{"formula": "FeNbI6", "sg": "C2", "xc": "r2SCAN+U+rVV10", "average volume per atom [A^3/atom]": 36.5}
{"formula": "Mn3Ni3GeAs2", "sg": "P3m1", "xc": "r2SCAN", "average volume per atom [A^3/atom]": 14.6}
{"formula": "Rb2Pt3S4", "sg": "Fmmm", "measured": "volume = 25.59 Å³/atom (diffraction)", "xc": "r2SCAN+rVV10", "average volume per atom [A^3/atom]": 24.4}
{"formula": "CoAlO2(OH)2", "sg": "Pmn21", "xc": "r2SCAN+rVV10", "average volume per atom [A^3/atom]": 7.9}
{"formula": "ThMoTe2O9", "sg": "C2/c", "measured": "volume = 14.87 Å³/atom (293 K, diffraction)", "xc": "r2SCAN", "average volume per atom [A^3/atom]": 15.0}
{"formula": "TaOs6Ir3", "sg": "P21/m", "xc": "PBE", "average volume per atom [A^3/atom]": 14.6}
{"formula": "Cr(BF4)F", "sg": "C2", "xc": "r2SCAN+U", "average volume per atom [A^3/atom]": 11.8}
{"formula": "Fe2NiAl", "sg": "F-43m", "xc": "r2SCAN", "average volume per atom [A^3/atom]": 11.6}
{"formula": "Lu2Sc3O7", "sg": "C2/m", "xc": "PBE", "average volume per atom [A^3/atom]": 11.8}
{"formula": "Cs2ZrF6", "sg": "Fm-3m", "measured": "Cs2ZrF6 (P-3m1): volume = 19.81 Å³/atom (diffraction)", "xc": "HSE06", "average volume per atom [A^3/atom]": 23.2}
{"formula": "KSi2N3", "sg": "Pbcn", "xc": "r2SCAN", "average volume per atom [A^3/atom]": 11.2}
{"formula": "Ba2MnTcO6", "sg": "Pnnm", "xc": "r2SCAN+U", "average volume per atom [A^3/atom]": 14.4}
{"formula": "Al2ReN4", "sg": "I-4", "xc": "r2SCAN", "average volume per atom [A^3/atom]": 12.9}
{"formula": "manganese metavanadate (MnV2O6)", "sg": "C2", "measured": "MnV2O6 (C2/m): volume = 11.39 Å³/atom (diffraction)", "xc": "r2SCAN+U", "average volume per atom [A^3/atom]": 23.3}
{"formula": "Ra2CrWO6", "sg": "C2/m", "xc": "r2SCAN+U+rVV10", "average volume per atom [A^3/atom]": 14.1}
{"formula": "TlTi2SbO6", "sg": "R3", "xc": "r2SCAN+rVV10", "average volume per atom [A^3/atom]": 15.7}
{"formula": "CsRbPa2Se6", "sg": "Fm-3m", "xc": "r2SCAN", "average volume per atom [A^3/atom]": 33.4}
{"formula": "TiRuP2", "sg": "P21/m", "xc": "r2SCAN+rVV10", "average volume per atom [A^3/atom]": 14.5}
{"formula": "Co2Al2Cr7S16", "sg": "R3m", "xc": "r2SCAN", "average volume per atom [A^3/atom]": 17.8}
{"formula": "CsYZnF6", "sg": "Imma", "xc": "PBE", "average volume per atom [A^3/atom]": 19.5}
{"formula": "Ba3Er2O6", "sg": "R-3c", "xc": "r2SCAN", "average volume per atom [A^3/atom]": 17.6}
{"formula": "Li15Gd2Cu3", "sg": "P4/mmm", "xc": "r2SCAN", "average volume per atom [A^3/atom]": 20.1}
{"formula": "Mn3Fe3SiP2", "sg": "P-62m", "xc": "PBE", "average volume per atom [A^3/atom]": 11.8}
{"formula": "LiFe4RuO8", "sg": "C2/m", "xc": "r2SCAN+U", "average volume per atom [A^3/atom]": 10.4}
{"formula": "LiCoCrO3(PO4)", "sg": "P1", "xc": "r2SCAN+U", "average volume per atom [A^3/atom]": 11.5}
{"formula": "AlTaO4", "sg": "I41md", "measured": "AlTaO4 (C2/m): volume = 11.73 Å³/atom (diffraction)", "xc": "r2SCAN", "average volume per atom [A^3/atom]": 10.3}
{"formula": "Ti3TaC3O2", "sg": "P3m1", "xc": "r2SCAN+rVV10", "average volume per atom [A^3/atom]": 10.8}
{"formula": "lutetium oxyfluoride (LuOF)", "sg": "P4/nmm", "xc": "rev-vdW-DF2", "average volume per atom [A^3/atom]": 12.8}
{"formula": "MnFe2TcO6", "sg": "R3", "xc": "r2SCAN+U", "average volume per atom [A^3/atom]": 10.7}
{"formula": "NaCrTe2", "sg": "R-3m", "xc": "PBE", "average volume per atom [A^3/atom]": 26.6}
{"formula": "Ce3Mn2N6", "sg": "I4/mmm", "xc": "r2SCAN", "average volume per atom [A^3/atom]": 12.4}
{"formula": "Y3Np2Au2In4", "sg": "Pbam", "xc": "r2SCAN", "average volume per atom [A^3/atom]": 25.4}